Simulation summary

We ran LDA on GeSi4C5 in I-4m2 (-1.2% uniaxial strain along [110]) and found that its cell volume per atom is 10.3 A^3/atom.
When As5 Ga5 In1 Sb1 in P3m1, No. 156 is calculated with SevenNet-l3i5 (machine-learned potential), the cell volume per atom is 25.8 A^3/atom.
We ran PBE+D3(BJ) on Pd1 Se1 Te1 in P3m1, No. 156 ((11-20) plane strained biaxially by -1%) and found that its cell volume per atom is 21.3 A^3/atom.
When La1 Na1 O6 Zr2 in I-42m, No. 121 is calculated with r2SCAN, the cell volume per atom is 13.6 A^3/atom.
We ran PBE+D3 on ordered AlAs0.5Sb0.5 in R3m, No. 160 and found that its cell volume per atom is 26.4 A^3/atom.
We ran PBE+D3(BJ) on O1 S1 Zr1 in P-4m2, No. 115 and found that its cell volume per atom is 19.2 A^3/atom. In the lab, O1 S1 Zr1 (P213) shows a volume of 15.40 Å³/atom (diffraction).
We ran PET-OMAD-S (machine-learned potential) on ordered ZnS0.5Se0.5 in P-4m2, No. 115 and found that its cell volume per atom is 20.7 A^3/atom.
When Ag1 In2 in I4/mmm, No. 139 (I4/mmm symmetry prior to optimization) is calculated with PET-OMat-S (machine-learned potential), the cell volume per atom is 23.6 A^3/atom. When Ag1 In2 (I4/mcm) is measured, the volume is 22.17 Å³/atom (diffraction).
We ran PBEsol on Er1 Pt2 Si2 in I4/mmm, No. 139 and found that its cell volume per atom is 16.7 A^3/atom.
We ran PBEsol on Cd1 Mg2 Te4 Zn1 in Pm, No. 6 and found that its cell volume per atom is 32.2 A^3/atom.
When Hf5 N6 Zr1 in P-62m, No. 189 (+1.5% axial strain in the [0001] direction) is calculated with PBE, the cell volume per atom is 12.0 A^3/atom.
When In3 Sb3 Se1 Te8 in Cm, No. 8 ((001) plane strained biaxially by +0.8%) is calculated with PET-OMat-S+D3(BJ) (machine-learned potential), the cell volume per atom is 30.1 A^3/atom.
When As1 Mo1 in I41md, No. 109 is calculated with PET-OMAD-S (machine-learned potential), the cell volume per atom is 15.9 A^3/atom.
We ran MACE-MPA-0 (machine-learned potential) on Zr4O7Te in Pmm2 (remark: doubtful: it relaxed to a cell whose proportions differ from the given one's by over 8%) and found that its cell volume per atom is 15.6 A^3/atom.
We ran PBE on tetragonal PbTiO3 in P4mm (-0.75% uniaxial strain along [110]) and found that its cell volume per atom is 14.1 A^3/atom. Experimentally, unstrained PbTiO3 (P4mm) has a volume of 12.68 Å³/atom (298 K, diffraction).
We ran CHGNet 0.3.0 (machine-learned potential) on Co1 Ni1 Si4 in R-3m, No. 166 ((0001) plane strained biaxially by +3%) and found that its cell volume per atom is 13.2 A^3/atom.